DFT results

[HSE] Zr3C2N (I4/mmm): C33 = 530.4 GPa, C44 = 186.7 GPa, Poisson's ratio (Hill) = 0.190, longitudinal sound speed in the polycrystalline material = 8.644 km s⁻¹, S-wave velocity of the polycrystalline material = 5.348 km s⁻¹, Debye temperature (elastic) = 755.3 K
[OFR2] SrRuGa3 (I4mm): ΔH_f = -0.33 eV per atom
[PET-OMAD-S (machine-learned potential)] CaLaNiCu (Amm2), -1.5% [001] uniaxial strain (remark: doubtful: it relaxed to a cell whose proportions differ from the given one's by over 8%): lowest optical-branch frequency at the BZ center (negative for an imaginary mode) = 108.8 cm^-1
[WC] ordered Mg0.5Hg0.5I (P63/mmc) (remark: doubtful: it includes the strain energy of another functional's geometry): ΔH_f = -0.86 eV per atom
[rVV10] Zr3S5Te (P3m1): V/N = 24.4 Å^3/atom
[BEEF-vdW] RbCeS2 (R-3m), +2.4% uniaxial strain along [1-100]: V/N = 31.1 Å^3/atom [lab value: unstrained RbCeS2 (R-3m): volume = 29.77 Å³/atom (293 K, diffraction)]
[r²SCAN+D3(BJ)] LaScO3 (P63/mmc): V/N = 15.0 Å^3/atom [lab value: LaScO3 (Pnma): volume = 13.31 Å³/atom (diffraction)]
[HISS] BaCa2Bi2 (P-3m1): V/N = 40.8 Å^3/atom
[HSEsol] Sr2MnHgO2Se2 (Cm): total magnetic moment per atom = 0.00 Bohr magnetons per atom
[BEEF-vdW] YCuSnSeS2 (Cc): V/N = 23.3 Å^3/atom
[GGA-PBEsol] dicobalt boride (Co2B) (I4/mcm), -0.8% equibiaxial strain in (001): lowest optical-branch frequency at the BZ center (negative for an imaginary mode) = 160.1 cm^-1
[r²SCAN] ZrAuGa (F-43m): hole effective mass (harmonic mean over directions) = 0.557 m0
[GGA-PBEsol] LaCuAlSi2 (I-4m2): ρ_0λ within the basal plane = 20.30 10⁻¹⁶ Ω m², c-axis resistivity scaling figure of merit (ρ_0λ) = 8.250 10⁻¹⁶ Ω m², Poisson's ratio (Hill) = 0.302, longitudinal sound speed in the polycrystalline material = 5.513 km s⁻¹, S-wave velocity of the polycrystalline material = 2.939 km s⁻¹, Debye temperature (elastic) = 375.2 K
[r²SCAN+D4] Na2LiAg3C6 (R32) (remark: doubtful: it includes the strain energy of another functional's geometry): ΔH_f = 0.37 eV per atom
[HSE] Pb6SSe3Te2 (Pmm2): calculated VBM–CBM gap = 0.71 eV
[r²SCAN+rVV10] tin(II) telluride (SnTe) (R-3m), -0.75% equibiaxial strain in (0001) (remark: without LO-TO splitting): maximum zone-center phonon frequency (no LO-TO splitting) = 171 cm^-1
[SOGGA] Sb3As (R-3m) (remark: doubtful: it relaxed to a cell whose proportions differ from the given one's by over 8%): V/N = 27.3 Å^3/atom
[PET-OMat-S+D3(BJ) (machine-learned potential)] ordered In0.25Al0.75As (I-42m): V/N = 24.0 Å^3/atom
[PET-OMat-S (machine-learned potential)] AgTi2As3 (P-4m2): K_0 = 105 GPa
[rVV10] Ge3H12GaN (R3m): hole effective mass (harmonic mean over directions) = 1.570 m0, C11 = 15.20 GPa, C12 = 9.09 GPa, C13 = 7.13 GPa, C33 = 21.38 GPa
[TM] magnesium silicide (Mg2Si) (P63/mmc): DOS within ~0.2 eV of E_F = 0.369 states/eV per atom
[mBEEF] ordered Ba0.5Sr0.5Mg2 (F-43m): ΔH_f = -0.08 eV per atom
[DFT-LDA] K2NaOI (P4/mmm): calculated VBM–CBM gap = 1.19 eV
[GGA-PBEsol] CaMgPO4F (C2/c), +3.38% shear strain between [100] and [010]: ε(0) = 10.7
[WC] Au4ZnGe2 (P4/mmm): DOS within ~0.2 eV of E_F = 0.228 states/eV per atom
[ωB97X] InAlN2 (P3m1), at 2.5 GPa: calculated VBM–CBM gap = 7.06 eV [lab value: Al0.5In0.5N (alloy, wurtzite, P63mc): optical gap = 2.56 eV (film, sputtered on sapphire, degenerate n-type 10^20-10^21 cm-3, Burstein-Moss shifted)]
[Stillinger-Weber (force field)] Cd5STe4 (R3m), -0.8% uniaxial strain along [1-100] (remark: without LO-TO splitting): maximum zone-center phonon frequency (no LO-TO splitting) = 333 cm^-1
[HSEsol+SOC] AgSn (Pmma), on the lattice of AgAl: calculated VBM–CBM gap = 0.00 eV
[DFT-LDA] Bi2Se2ICl (Cm): conduction-band effective mass = 0.36 m0
[GGA-PBEsol] Sn3Si6C (Imm2), +2% biaxial strain in the (001) plane: calculated VBM–CBM gap = 0.00 eV
[r²SCAN] InAl5N4P2 (P3m1): DOS within ~0.4 eV of E_F = 0.110 states/eV per atom
[DFT-LDA] HgMgZnS2Se (Pm): mixing energy relative to HgZn2S2Se and HgMg2S2Se in the R3m structure = 9.018 meV per atom